1. Ti4Pd4AgAu3 intermetallic in Imm2: PET-OMat-S (machine-learned potential) mean atomic volume 16.3 Å3/atom
2. NaIn3Sb2Te2 in P-4m2: DFT-PBEsol mean atomic volume 36.4 Å3/atom
3. In5BAs6 in Pm, under biaxial strain of -1% in the (001) plane: PET-OMAD-S (machine-learned potential) mean atomic volume 25.1 Å3/atom
4. Sr4PbSe5 (strontium lead selenide) in I4/mmm: LAK hole effective mass (harmonic mean over directions) 0.270 m₀
5. Cs2HgS2 (cesium mercury sulfide) in C2/m: mTASK hole effective mass (harmonic mean over directions) 1.295 m₀
6. CoIrPt4Al8 in C2/m, -1.6% biaxial strain in the (010) plane: DFT-HSE06 average DOS within approximately ±0.4 eV of the Fermi level 0.127 states/eV per atom, energy difference ΔE with respect to the unstrained lattice 8.354 meV/atom, average of the two in-plane principal stresses (tension taken as positive) -5.835 GPa
7. LiHg2InS4 (lithium mercury indium sulfide) in Pmn21: r2SCANh+SOC computed band gap Eg 1.82 eV
8. Pd3Cd7 in Im-3m: DFT-HSE06 computed band gap Eg 0.00 eV
9. Ti5V intermetallic in Amm2: PET-OMat-S (machine-learned potential) mean atomic volume 16.7 Å3/atom
10. NaPb2Fe2N3 in C2/c: PET-OMat-S (machine-learned potential) mean atomic volume 19.9 Å3/atom
11. Ru13Ir3 in P4/mmm: DFT-r2SCAN magnetic moment 0.83 Bohr magnetons per atom
12. MnSnGe in I4mm, spins parallel: DFT (LDA) magnetic moment 0.36 Bohr magnetons per atom
13. Zr2MnIr2NiAl2 in P-4m2: DFT-PBEsol average DOS within approximately ±0.2 eV of the Fermi level 0.538 states/eV per atom, isotropic shear modulus μ (Hill approximation) 76.52 GPa, Young's modulus (Voigt–Reuss–Hill average) 203.6 GPa, second-order elastic constant C11 314.1 GPa, second-order elastic constant C12 124.3 GPa, second-order elastic constant C13 162.3 GPa
14. stannite copper zinc germanium selenide in I-42m, +1% [110] uniaxial strain: GAM mean atomic volume 24.1 Å3/atom; vs measured: unstrained Cu2ZnGeSe4 (I-42m): volume = 21.73 Å³/atom (diffraction)
15. D0a NbPt3, under biaxial strain of +0.5% in the (100) plane: DFT-PBEsol average DOS within approximately ±0.2 eV of the Fermi level 0.602 states/eV per atom, energy difference ΔE with respect to the unstrained lattice 1.120 meV/atom, average of the two in-plane principal stresses (tension taken as positive) 2.444 GPa
16. Co3PtPd in R3m, no spin: r2SCAN+rVV10 average DOS within approximately ±0.4 eV of the Fermi level 2.093 states/eV per atom
17. K2CeCu2S4 (potassium cerium copper sulfide) in C2/m: PET-OMat-S (machine-learned potential) E_f -1.20 eV atom⁻¹
18. Rb2TeO2F4 in I4/m: DFT-PBEsol median of the energy distribution of optical transitions 10.99 eV
19. RbZn4As3 (rubidium zinc arsenide) in P4/mmm, under biaxial strain of +1% in the (001) plane: DFT-PBEsol energy difference ΔE with respect to the unstrained lattice 1.006 meV/atom, average of the two in-plane principal stresses (tension taken as positive) 0.827 GPa
20. Ge2Pb9C5 in R3m: DFT-PBEsol average DOS within approximately ±0.4 eV of the Fermi level 0.416 states/eV per atom
21. Ta2Mo5Co in Pmmm: DFT-PBEsol bulk modulus B0 255 GPa
22. CdI2-type hafnium disulfide: rev-vdW-DF2 bulk modulus B0 39 GPa; vs measured: bulk modulus = 31.9 GPa
23. Ga2Al2NSb3 in P3m1: DFT-PBEsol E_f 0.06 eV atom⁻¹
24. Sn3Pb6Si5 (tin lead silicide) in R3m: revTPSS average DOS within approximately ±0.4 eV of the Fermi level 0.247 states/eV per atom
25. PtCoCu6 intermetallic in P4/mmm, under biaxial strain of +2.4% in the (001) plane: DFT-r2SCAN magnetic moment 0.21 Bohr magnetons per atom
26. V6CoSi7 (vanadium cobalt silicide) in P4/mmm: DFT-r2SCAN (remark: doubtful: it includes the strain energy of another functional's geometry) E_f -0.29 eV atom⁻¹
27. ScCu2Zn intermetallic in P4/mmm: DFT-r2SCAN (remark: without LO-TO splitting) maximum zone-center phonon frequency (no LO-TO splitting) 225 cm⁻¹
28. Sc4PdPt2Ga intermetallic in R-3m, -1.5% [0001] uniaxial strain: DFT-r2SCAN average DOS within approximately ±0.2 eV of the Fermi level 0.521 states/eV per atom, energy difference ΔE with respect to the unstrained lattice 2.055 meV/atom, uniaxial stress (+ tensile, − compressive) -2.381 GPa
29. Ir3Te4 in R-3m, +1.6% biaxial strain in the (11-20) plane: DFT-r2SCAN lattice constant c 37.07 Å, D_calc 10.60 g/cm3, mean distance to the closest neighbouring atom 2.627 Å, shortest center-to-vertex distance in the Te coordination polyhedron 2.667 Å, maximum first-shell Te–neighbour separation r_max 2.714 Å, out-of-plane strain ε⊥ for the (11-20) orientation -1.318 %
30. SrAl2P2 (strontium aluminum phosphide) in P63/mmc: PBEsol+D3 second-order elastic constant C44 41.81 GPa, VRH Poisson's ratio 0.236, polycrystalline longitudinal sound velocity 6.482 km/s, S-wave velocity of the polycrystalline material 3.812 km/s, elastic-constant Debye temperature TD 448.6 K
31. Ta6MoW4Fe intermetallic in Imm2: DFT-r2SCAN average DOS within approximately ±0.4 eV of the Fermi level 0.585 states/eV per atom
32. Cr4InTe8 (chromium indium telluride) in F-43m, up-up-down-down magnetic structure: WC average DOS within approximately ±0.4 eV of the Fermi level 0.438 states/eV per atom, max. atomic spin moment ms 2.750 Bohr magnetons, relative energy (ferromagnetic start = 0) 71.53 meV per Cr atom